DFT results

MACE-MPA-0 (machine-learned potential) run on La₂ScInO₆ (No. 14) finished: shear modulus (Hill average) = 67.17 GPa, Young's modulus (Hill average) = 175.3 GPa
PET-MAD-S 1.6 (machine-learned potential) run on Ti2SiGe (C2/m) finished: shear modulus (Hill average) = 40.05 GPa, Young's modulus (Hill average) = 108.5 GPa
SevenNet-0 (machine-learned potential) run on Ta4WTiC6 (C2/m) finished: shear modulus (Hill average) = 102.2 GPa, Young's modulus (Hill average) = 276.4 GPa, Poisson's ratio (Hill average) = 0.352, longitudinal speed of sound in a polycrystal = 5.879 km/s, transverse speed of sound in a polycrystal = 2.806 km/s, elastic Debye temperature = 423.1 K
PET-OMat-S (machine-learned potential) run on ordered InSb₀.₇₅As₀.₂₅ (No. 215) finished: shear modulus (Hill average) = 18.73 GPa, Young's modulus (Hill average) = 48.09 GPa, energy of mixing from InAs and InSb in the F-43m structure = 10.79 meV/atom, Poisson's ratio (Hill average) = 0.283, Vickers hardness (empirical estimate) = 2.829 GPa, longitudinal speed of sound in a polycrystal = 3.397 km/s
PET-OMAD-S (machine-learned potential) run on TeSe7 (Pm-3m) finished: shear modulus (Hill average) = 15.55 GPa, Young's modulus (Hill average) = 43.52 GPa, elastic constant C11 = 118.9 GPa, elastic constant C12 = 48.63 GPa, elastic constant C44 = 8.36 GPa, highest zone-centre vibration of the computed cell = 193.0 cm⁻¹
PET-OMAD-S (machine-learned potential) run on LiH (Fm-3m) finished: shear modulus (Hill average) = 37.63 GPa, Young's modulus (Hill average) = 84.60 GPa, elastic constant C11 = 87.19 GPa, elastic constant C12 = 12.69 GPa, elastic constant C44 = 37.88 GPa [expt.: shear modulus 36 GPa (isotropic average of measured elastic constants), Young's modulus 79.3 GPa (polycrystal, 298 K, 7Li isotope, Voigt average of single-crystal constants, ultrasound), C11 65.31 GPa (single crystal, 298 K, natural Li isotopes, adiabatic), C12 14.93 GPa (single crystal, 298 K, 7Li isotope, adiabatic), C44 42.4 GPa (single crystal, ultrasonic sound velocity)]
PET-OMat-S (machine-learned potential) run on RuPtGeSi (No. 4) finished: shear modulus (Hill average) = 50.21 GPa, Young's modulus (Hill average) = 138.1 GPa, Poisson's ratio (Hill average) = 0.376, longitudinal speed of sound in a polycrystal = 4.691 km/s, transverse speed of sound in a polycrystal = 2.094 km/s, elastic Debye temperature = 289.2 K
PET-OMat-S (machine-learned potential) run on RuNi₃ (No. 59) finished: shear modulus (Hill average) = 80.93 GPa, Young's modulus (Hill average) = 212.3 GPa
PBE run on Ga₂S₃ (No. 167) finished: shear modulus (Hill average) = 26.83 GPa, Young's modulus (Hill average) = 72.72 GPa, elastic constant C11 = 137.5 GPa, elastic constant C12 = 76.77 GPa, elastic constant C13 = 45.81 GPa, elastic constant C33 = 144.1 GPa
MACE-MPA-0 (machine-learned potential) run on W₃Mn (No. 166) finished: shear modulus (Hill average) = 124.6 GPa, Young's modulus (Hill average) = 325.0 GPa, elastic constant C11 = 420.5 GPa, elastic constant C12 = 172.8 GPa, elastic constant C13 = 208.8 GPa, elastic constant C33 = 489.8 GPa
SevenNet-0 (machine-learned potential) run on AsP2N5 (Cm) finished: shear modulus (Hill average) = 81.02 GPa, Young's modulus (Hill average) = 191.9 GPa, highest zone-centre vibration of the computed cell = 1077 cm⁻¹, energy of mixing from P3N5 and As3N5 in the Imm2 structure = 3.576 meV/atom, Poisson's ratio (Hill average) = 0.184, longitudinal speed of sound in a polycrystal = 7.103 km/s
MACE-MPA-0 (machine-learned potential) run on Sn₂HfGeN₄ (No. 8) finished: shear modulus (Hill average) = 31.44 GPa, Young's modulus (Hill average) = 81.59 GPa, Poisson's ratio (Hill average) = 0.298
EAM (force field) run on CoPd₂Ni (No. 65) finished: shear modulus (Hill average) = 56.32 GPa, Young's modulus (Hill average) = 152.5 GPa, highest zone-centre vibration of the computed cell = 256.8 cm⁻¹, Poisson's ratio (Hill average) = 0.354, longitudinal speed of sound in a polycrystal = 4.884 km/s, transverse speed of sound in a polycrystal = 2.324 km/s
PBEsol run on ordered Al₀.₇₅Ga₀.₂₅P (No. 6) finished: shear modulus (Hill average) = 45.75 GPa, Young's modulus (Hill average) = 116.7 GPa, Poisson's ratio (Hill average) = 0.275, Vickers hardness (empirical estimate) = 6.909 GPa, longitudinal speed of sound in a polycrystal = 7.261 km/s, transverse speed of sound in a polycrystal = 4.045 km/s
PBEsol run on ordered Al₀.₇₅Ga₀.₂₅Sb (No. 215) finished: shear modulus (Hill average) = 29.35 GPa, Young's modulus (Hill average) = 74.44 GPa, energy of mixing from GaSb and AlSb in the F-43m structure = 3.070 meV/atom, Poisson's ratio (Hill average) = 0.268, Vickers hardness (empirical estimate) = 4.432 GPa, longitudinal speed of sound in a polycrystal = 4.517 km/s
EAM (force field) run on CuAu₇ (No. 225) finished: shear modulus (Hill average) = 32.48 GPa, Young's modulus (Hill average) = 91.46 GPa, elastic constant C11 = 188.5 GPa, elastic constant C12 = 153.9 GPa, elastic constant C44 = 49.48 GPa, Poisson's ratio (Hill average) = 0.408
LDA run on LaScTaNbO8 (C2) finished: shear modulus (Hill average) = 58.89 GPa, Young's modulus (Hill average) = 158.1 GPa, highest zone-centre vibration of the computed cell = 802.7 cm⁻¹, energy of mixing from LaScNb2O8 and LaScTa2O8 in the C2 structure = -0.137 meV/atom, Poisson's ratio (Hill average) = 0.342, longitudinal speed of sound in a polycrystal = 5.992 km/s
PET-OMat-S (machine-learned potential) run on ordered AlAs₀.₂₅P₀.₇₅ (No. 186) finished: shear modulus (Hill average) = 44.73 GPa, Young's modulus (Hill average) = 112.8 GPa, elastic constant C11 = 143.1 GPa, elastic constant C12 = 54.84 GPa, elastic constant C13 = 36.68 GPa, elastic constant C33 = 163.7 GPa
PET-OMat-S+D3(BJ) (machine-learned potential) run on Sc₆InGa₂N₉ (No. 162) finished: shear modulus (Hill average) = 112.3 GPa, Young's modulus (Hill average) = 284.5 GPa, highest zone-centre vibration of the computed cell = 652.7 cm⁻¹, energy of mixing from Sc2GaN3 and Sc2InN3 in the P-3m1 structure = 10.95 meV/atom, Poisson's ratio (Hill average) = 0.266, longitudinal speed of sound in a polycrystal = 8.056 km/s
r²SCAN+D3(BJ)-ATM run on MgSiN₂ (No. 156) finished: shear modulus (Hill average) = 91.58 GPa, Young's modulus (Hill average) = 232.5 GPa, elastic constant C11 = 323.9 GPa, elastic constant C12 = 114.3 GPa, elastic constant C13 = 72.37 GPa, elastic constant C33 = 345.3 GPa [expt.: MgSiN2 (Pna21): shear modulus 113 GPa (powder), Young's modulus 281 GPa (powder)]
PET-OMat-S (machine-learned potential) run on Ta₂NbCr₃N₆ (No. 157) finished: shear modulus (Hill average) = 40.66 GPa, Young's modulus (Hill average) = 114.1 GPa, highest zone-centre vibration of the computed cell = 572.3 cm⁻¹, energy of mixing from NbCrN2 and TaCrN2 in the P3m1 structure = -5.220 meV/atom, Poisson's ratio (Hill average) = 0.403, longitudinal speed of sound in a polycrystal = 5.581 km/s
PET-OMAD-S (machine-learned potential) run on ordered YAl₁.₅In₁.₅N₄ (No. 35) finished: shear modulus (Hill average) = 46.48 GPa, Young's modulus (Hill average) = 126.0 GPa, highest zone-centre vibration of the computed cell = 674.1 cm⁻¹
EAM (force field) run on CoAgCu (No. 107) finished: shear modulus (Hill average) = 39.65 GPa, Young's modulus (Hill average) = 108.0 GPa, elastic constant C11 = 193.0 GPa, elastic constant C12 = 79.92 GPa, elastic constant C13 = 119.8 GPa, elastic constant C33 = 151.3 GPa
PBEsol run on ordered Si₁.₅Ge₀.₅N₂O (No. 1) finished: shear modulus (Hill average) = 83.39 GPa, Young's modulus (Hill average) = 200.4 GPa, energy of mixing from Si2N2O and Ge2N2O in the Cmc21 structure = 1.731 meV/atom, Poisson's ratio (Hill average) = 0.202, longitudinal speed of sound in a polycrystal = 8.247 km/s, transverse speed of sound in a polycrystal = 5.042 km/s
PBE run on ordered Mg₀.₅Zn₀.₅Se (No. 186) finished: shear modulus (Hill average) = 19.77 GPa, Young's modulus (Hill average) = 52.38 GPa, elastic constant C11 = 77.69 GPa, elastic constant C12 = 39.06 GPa
PET-OMat-S+D3(BJ) (machine-learned potential) run on ordered RbCl₀.₅I₀.₅ (No. 123) finished: shear modulus (Hill average) = 7.63 GPa, Young's modulus (Hill average) = 19.71 GPa, elastic constant C11 = 36.74 GPa, elastic constant C12 = 4.97 GPa, elastic constant C13 = 5.88 GPa, elastic constant C33 = 35.36 GPa
LDA run on GeBiSbTe₄ (No. 160) finished: shear modulus (Hill average) = 27.86 GPa, Young's modulus (Hill average) = 68.71 GPa, elastic constant C11 = 87.33 GPa, elastic constant C12 = 21.93 GPa, elastic constant C13 = 29.14 GPa, elastic constant C33 = 56.47 GPa
GFN1-xTB (tight binding) run on Al₆As₅P (No. 157) finished: shear modulus (Hill average) = 29.69 GPa, Young's modulus (Hill average) = 77.70 GPa, highest zone-centre vibration of the computed cell = 400.4 cm⁻¹, energy of mixing from AlP and AlAs in the P63mc structure = -15.19 meV/atom
PET-OMat-S (machine-learned potential) run on CoNiCu (No. 156) finished: shear modulus (Hill average) = 75.50 GPa, Young's modulus (Hill average) = 198.3 GPa, elastic constant C11 = 311.6 GPa, elastic constant C12 = 129.0 GPa, elastic constant C13 = 98.55 GPa, elastic constant C33 = 319.5 GPa
PBEsol run on Ga2AlBi3 (I-4m2) finished: shear modulus (Hill average) = 21.06 GPa, Young's modulus (Hill average) = 54.33 GPa, elastic constant C11 = 73.97 GPa, elastic constant C12 = 22.30 GPa, elastic constant C13 = 33.19 GPa, elastic constant C33 = 62.42 GPa
MACE-MPA-0 (machine-learned potential) run on NiPtCo₂Al₈ (No. 89) finished: shear modulus (Hill average) = 50.69 GPa, Young's modulus (Hill average) = 132.8 GPa, highest zone-centre vibration of the computed cell = 351.6 cm⁻¹, energy of mixing from PtCoAl4 and NiCoAl4 in the I422 structure = 2.509 meV/atom, Poisson's ratio (Hill average) = 0.310, longitudinal speed of sound in a polycrystal = 5.733 km/s
SevenNet-l3i5 (machine-learned potential) run on La₂ScS₃ (No. 71) finished: shear modulus (Hill average) = 33.73 GPa, Young's modulus (Hill average) = 89.89 GPa, highest zone-centre vibration of the computed cell = 289.3 cm⁻¹, energy of mixing from LaS and ScS in the Fm-3m structure = 42.57 meV/atom, Poisson's ratio (Hill average) = 0.333, longitudinal speed of sound in a polycrystal = 5.136 km/s